## ordered Mg₀.₅Zn₀.₅O in R3̄m, #166, (112̄0) slab, 9.1 Å thin film
PBE0@PBE results
calculated smallest direct gap: 3.517 eV
experiment: Mg0.5Zn0.5O (alloy, P63mc): band gap = 4.5 eV (film)

## YSc₂N₃ in Immm, #71, (010) slab, 9.4 Å thin film
HSE06 results
calculated smallest direct gap: 1.200 eV

## WZ indium monophosphide, (101̄0) slab, 10.8 Å thin film
r2SCAN+SOC results
calculated smallest direct gap: 1.377 eV
experiment: InP (P63mc): band gap = 1.42 eV (nanostructure, 300 K, photoluminescence)

## Sn₃Se₂S₄ in P1̄, #2, two-dimensional (2D) nanosheet, thickness 1 layer
r2SCAN+D3(BJ) results
calculated smallest direct gap: 1.921 eV

## Pt₂PBr in R3m, #160, two-dimensional (2D) nanosheet, thickness 1 layer
PBE+rVV10L results
calculated smallest direct gap: 1.058 eV

## ordered Hf₀.₅Zr₀.₅O₂ in Cmmm, #65
rev-vdW-DF2 results
calculated smallest direct gap: 3.502 eV

## TiO2-II in Pbcn, (001) surface, 9.8 Å film
LDA+U results
calculated smallest direct gap: 2.819 eV
experiment: bulk TiO2 (anatase, I41/amd): smallest direct gap = 3.5 eV

## zircon-type lutetium vanadate, (110) slab, 7.4 Å thin film
HSE06 results
calculated smallest direct gap: 4.151 eV
experiment: bulk LuVO4 (I41/amd): band gap = 3.8 eV (single crystal)